Calculated properties

HfMoS3Te in P3m1 | DFT (LDA) | electronic density of states near the Fermi level (within about 0.2 eV) 0.604 states/eV per atom
W4Ag in Fmmm, ε_biax = -1.2% in the (001) plane | DFT-PBE | electronic density of states near the Fermi level (within about 0.2 eV) 0.537 states/eV per atom | ΔE vs. the undeformed cell 7.849 meV/atom | avg. in-plane stress (+ = tension) -6.362 GPa
beta′-NbRu | SevenNet-l3i5 (machine-learned potential) | volume per atom 16.2 Å³ per atom; vs observed: volume 15.21 Å³/atom (diffraction)
Mg6SeTe5 in Cmmm, ε_biax = +2.4% in the (001) plane | DFT (LDA) | volume per atom 25.9 Å³ per atom
PbHfO3 in P4mm, uniaxial [001] strain of -0.8% | DFT-PBEsol | computed minimum direct band gap 2.524 eV; vs observed: unstrained PbHfO3 (perovskite, Pbam): band gap 3.4 eV (optical measurement)
InGaP2 in P3m1, ε_biax = +1.5% in the (0001) plane | PET-OMat-S+D3(BJ) (machine-learned potential) | ΔE vs. the undeformed cell 4.792 meV/atom | avg. in-plane stress (+ = tension) 2.205 GPa
MgGeN2 in P3m1 | revPBE | volume per atom 12.6 Å³ per atom
Bi2Sb2P3I3 in Cm, ε_biax = +1% in the (001) plane | PBE+D3(BJ) | volume per atom 30.6 Å³ per atom
InGaSb2 in P3m1, pressurized to 2 GPa | DFT-PBEsol | volume per atom 30.2 Å³ per atom
Ti2RuNiSi2 in P21/m | PET-OMat-S (machine-learned potential) | ΔHf -0.81 eV/atom
HfNi5 in F-43m, +1.5% uniaxial strain along [110] | DFT-PBE | volume per atom 12.5 Å³ per atom
C3Si2 in R3m, ε_biax = -3% in the (11-20) plane, all other strains zero | DFT-PBEsol | ΔE vs. the undeformed cell 35.12 meV/atom | avg. in-plane stress (+ = tension) -20.30 GPa
Hf2SSe2Te in P3m1 | rev-vdW-DF2 | electronic density of states near the Fermi level (within about 0.2 eV) 0.350 states/eV per atom
CaHfNi4Si4 in C2/m, uniaxial [100] strain of -1% | DFT-PBEsol | unit-cell parameter a 10.14 angstrom | lattice parameter b 3.847 angstrom | c lattice constant 7.695 angstrom | density ρ 6.744 g/cm³ | mean nearest-neighbor separation 2.376 angstrom | shortest Ni–neighbor distance in the first coordination shell 2.221 angstrom
Mg2CdZnO4 in P3m1, pressurized to 3 GPa | DFT (LDA) | lowest zone-center optical phonon frequency (negative if imaginary) 52.33 cm-1
HgGeBi2 in P3m1 | PET-MAD-S 1.6 (machine-learned potential) | elastic stiffness constant C44 7.40 GPa | polycrystalline Poisson's ratio ν (Hill average) 0.406 | isotropic aggregate VP 2.485 km s⁻¹ | polycrystalline transverse sound velocity 0.989 km s⁻¹ | θD from elastic constants 101.1 K
Fe4Co3Pt in Cmmm, uniaxial [010] strain of +1% | DFT-PBE | unit-cell parameter a 5.810 angstrom | lattice parameter b 11.72 angstrom | c lattice constant 2.858 angstrom | density ρ 10.15 g/cm³ | mean nearest-neighbor separation 2.478 angstrom | shortest Co–neighbor distance in the first coordination shell 2.451 angstrom
SiGe in R3m | DFT-PBEsol | conduction-band effective mass 0.27 m_0
Fe13Rh6Pd7 in R-3 | DFT-PBE | volume per atom 13.7 Å³ per atom
LiGa3 in Pm-3m, using the LuGa3 cell parameters | DFT (r2SCAN) | polycrystalline Poisson's ratio ν (Hill average) 0.308 | isotropic aggregate VP 3.200 km s⁻¹ | polycrystalline transverse sound velocity 1.686 km s⁻¹ | θD from elastic constants 214.1 K
WC-type CrC in P-6m2 | DFT-PBEsol | electronic density of states near the Fermi level (within about 0.2 eV) 0.316 states/eV per atom | average Fermi velocity 3.778 10⁵ m/s | VRH shear modulus G 264.5 GPa | Young's modulus (Voigt–Reuss–Hill average) 641.3 GPa | elastic stiffness constant C11 629.1 GPa | elastic stiffness constant C12 190.9 GPa
CaGe2 in I4/mmm | DFT (LDA) | volume per atom 20.8 Å³ per atom
PbHfO2S in P4/mmm, at 5 GPa | rev-vdW-DF2 | harmonic mean of the directional hole effective masses 0.280 m_0
Pt4Ni2CuAgAl8 in Imm2 | DFT-PBE | unit-cell parameter a 6.056 angstrom | lattice parameter b 6.139 angstrom | c lattice constant 12.17 angstrom | density ρ 9.434 g/cm³ | mean nearest-neighbor separation 2.584 angstrom | shortest Al–neighbor distance in the first coordination shell 2.539 angstrom
VSnTe4 in P-3m1 | DFT-PBE | electronic density of states near the Fermi level (within about 0.4 eV) 0.918 states/eV per atom | largest on-site spin moment 0.000 μB
BaPbZr2O6 in I-42m | DFT (LDA) | harmonic mean of the directional hole effective masses 1.175 m_0
In4Ga2As3Sb3 in Amm2 | DFT-PBEsol | unit-cell parameter a 16.37 angstrom | lattice parameter b 5.580 angstrom | c lattice constant 6.289 angstrom | density ρ 6.872 g/cm³ | mean nearest-neighbor separation 2.740 angstrom | shortest Ga–neighbor distance in the first coordination shell 2.603 angstrom
K2TaNbO6 in Pm | BLYP | conduction-band effective mass 0.46 m_0
Al6As2PSb3 in P31m | PBE+D3 (remark: doubtful: it includes the strain energy of another functional's geometry) | ΔHf -0.28 eV/atom
AgCuAl2 in P-6m2, +2% biaxial strain in the (10-10) plane | r²SCAN+rVV10 | electronic density of states near the Fermi level (within about 0.2 eV) 0.227 states/eV per atom | ΔE vs. the undeformed cell 7.986 meV/atom | avg. in-plane stress (+ = tension) 4.180 GPa
2H-CuInO2 in P63/mmc, -1.2% biaxial strain in the (0001) plane | DFT-PBEsol | ΔE vs. the undeformed cell 2.824 meV/atom | avg. in-plane stress (+ = tension) -2.353 GPa
Sn2Pt2S7Se in P3m1, ε_biax = -2.25% in the (0001) plane, all other strains zero | PBE+D3(BJ) | conduction-band effective mass 0.38 m_0